Formula, Symmetry, Case, Theory, Mean atomic volume [Å^3/atom], expt.
platinum digermanide, Pnnm, +1.2% uniaxial strain along [001], DFT-r2SCAN, 18, unstrained PtGe2 (Pnnm): volume = 17.39 Å³/atom (diffraction)
MgZrAuAg, F-43m, -, r²SCAN+SOC, 19, -
VWIr2, Cmmm, -, rMS-RPBEl, 14, -
Ga2Al2N3As, P3m1, at 20 GPa, PET-MAD-S 1.6 (machine-learned potential), 12, -
BaIrNiCu, R3m, +1.6% biaxial strain in the (0001) plane, r²SCAN+rVV10, 21, -
WPt2, I4/mmm, -, PET-OMAD-S (machine-learned potential), 15, -
Co2Al2Si, C2/m, -, DFT-r2SCAN, 13, -
Au2Cu2SnSb, R3m, -, SG4, 20, -
LiAgMgSiSe3Te, P1, -, DFT-PBEsol, 25, -
Zr2PtS6, P-3m1, +3% uniaxial strain along [1-100], DFT (LDA), 20, -
HfCuZn, P-6m2, -, PET-OMat-S (machine-learned potential), 16, -
Mg2Zn2S3Te, P3m1, -, MS0, 24, -
LiBaAs, P63/mmc, -, revTPSS, 27, -
beta′-molybdic oxide, P21/c, -2% biaxial strain in the (001) plane, DFT-PBEsol, 13, unstrained MoO3 (P21/c): volume = 13.34 Å³/atom (diffraction)
SrHg2Ga2, I4/mmm, -, MACE-MPA-0 (machine-learned potential), 25, -
LaY3Fe4C4, I4mm, -, DFT-HSE06, 15, -
Co4RuWSi4, Cmmm, -, DFT-PBEsol, 12, -
LaAuO2, R-3m, at 4 GPa, PET-OMAD-S (machine-learned potential), 18, -
NbRhPtCu, I-4m2, -, DFT-HSE06, 14, -
HfW2S6, P-31m, -, r²SCAN+D3(BJ), 19, -
TaNb2Ru2N5, P3m1, -, DFT-r2SCAN, 11, -
Cu2CaGeS4, I-42m, -, PET-OMAD-S (machine-learned potential), 20, -
K3TaTe4, I-43m, -, PET-OMat-S (machine-learned potential), 40, -
Y2AlInO6, Cm, -, DFT-PBEsol, 13, -
NaCl-type hafnium(IV) carbide, -, -, DFT-PBEsol, 12, -
Ga3NSb2, I-4m2, -, DFT-r2SCAN, 22, -
Fe2PtPd, Cmmm, -, DFT-PBEsol, 13, -
LiICl2, P63/mmc, -, PET-OMAD-S (machine-learned potential), 26, -
ordered Cs1.5Rb0.5Te, P-4m2, +0.75% biaxial strain in the (001) plane, vdW-DF3-opt1, 55, -
Ba2Sb, Fm-3m, -, rSCAN, 47, -
CsNaLa2O4, P-6m2, -, PET-OMat-S+D3(BJ) (machine-learned potential), 19, -
Ca2CrSbO6, C2/m, -, HISS, 11, -